{"compound": "Sr2PtAuGa12", "space_group": "I4/mmm", "method": "PET-OMat-S (machine-learned potential)", "mean atomic volume [Å3/atom]": 20.7}
{"compound": "CrPSiO", "space_group": "Pmc21", "method": "PET-OMat-S (machine-learned potential)", "remark": "not the ground state", "mean atomic volume [Å3/atom]": 17.9}
{"compound": "uranium trisilicide (USi3)", "space_group": "Pm-3m", "experimental value": "volume = 16.36 Å³/atom (diffraction)", "method": "r2SCAN meta-GGA", "mean atomic volume [Å3/atom]": 16.1}
{"compound": "Au3Cu", "space_group": "Pm-3m", "system": "+1% biaxial strain in the (110) plane", "experimental value": "unstrained Au3Cu (Pm-3m): volume = 17.07 Å³/atom (diffraction)", "method": "r2SCAN meta-GGA", "mean atomic volume [Å3/atom]": 16.3}
{"compound": "Sc4PtCu2Ga", "space_group": "R-3m", "method": "r2SCAN meta-GGA", "mean atomic volume [Å3/atom]": 17.6}
{"compound": "Cr3Te2Se2", "space_group": "C2/m", "method": "DFT (PBEsol)", "mean atomic volume [Å3/atom]": 21.4}
{"compound": "SiSeS", "space_group": "P2/m", "method": "MACE-MPA-0 (machine-learned potential)", "mean atomic volume [Å3/atom]": 19.9}
{"compound": "TiNb2Mo4", "space_group": "R3m", "method": "PET-OMAD-S (machine-learned potential)", "mean atomic volume [Å3/atom]": 16.5}
{"compound": "Pb2CSn", "space_group": "Ama2", "system": "(001)-plane biaxial strain: +1%", "method": "DFT (PBEsol)", "mean atomic volume [Å3/atom]": 25.5}
{"compound": "Ti6VCrMn8", "space_group": "I4/mmm", "method": "HSE12", "mean atomic volume [Å3/atom]": 12.3}
{"compound": "Fe7Ni2", "space_group": "P-3m1", "system": "(0001)-plane biaxial strain: +2.4%", "method": "rVV10", "mean atomic volume [Å3/atom]": 12.2}
{"compound": "Ti5Nb", "space_group": "Amm2", "method": "r2SCAN meta-GGA", "mean atomic volume [Å3/atom]": 17.4}
{"compound": "Ag2InF5", "space_group": "Cmcm", "system": "(010)-plane biaxial strain: -0.5%", "method": "SevenNet-0+D3(BJ) (machine-learned potential)", "mean atomic volume [Å3/atom]": 17.9}
{"compound": "Mg3Pb4S7", "space_group": "R-3m", "method": "DFT (PBEsol)", "mean atomic volume [Å3/atom]": 22.1}
{"compound": "MoRhCu4", "space_group": "F-43m", "method": "SevenNet-l3i5 (machine-learned potential)", "mean atomic volume [Å3/atom]": 12.5}
{"compound": "ScInTe3", "space_group": "Cmc21", "method": "MACE-MPA-0+D3(BJ) (machine-learned potential)", "mean atomic volume [Å3/atom]": 32.1}
{"compound": "CaVCrB6", "space_group": "Imm2", "system": "(001)-plane biaxial strain: -1.6%", "method": "HSE06 hybrid DFT", "mean atomic volume [Å3/atom]": 9.0}
{"compound": "Ni2AuZn", "space_group": "P4/mmm", "system": "at 5 GPa", "method": "r2SCAN meta-GGA", "mean atomic volume [Å3/atom]": 12.5}
{"compound": "V6MoFe", "space_group": "Pm-3", "method": "r2SCAN meta-GGA", "mean atomic volume [Å3/atom]": 13.2}
{"compound": "CdZn3Se3Te", "space_group": "R3m", "method": "GAM", "mean atomic volume [Å3/atom]": 28.1}
{"compound": "PbAt2", "space_group": "P6_3mc", "method": "r2SCAN+rVV10", "mean atomic volume [Å3/atom]": 44.8}
{"compound": "LiSe2", "space_group": "Pa-3", "method": "r2SCAN+D4", "mean atomic volume [Å3/atom]": 21.3}
{"compound": "C4H12F4O2Se2Sn2", "space_group": "P-1", "system": "at a pressure of 8 GPa", "method": "r2SCAN+D3(BJ)", "mean atomic volume [Å3/atom]": 9.0}
{"compound": "Ti3MoAl2", "space_group": "P-3m1", "system": "-1.5% uniaxial strain along [0001]", "method": "DFT (PBEsol)", "mean atomic volume [Å3/atom]": 15.5}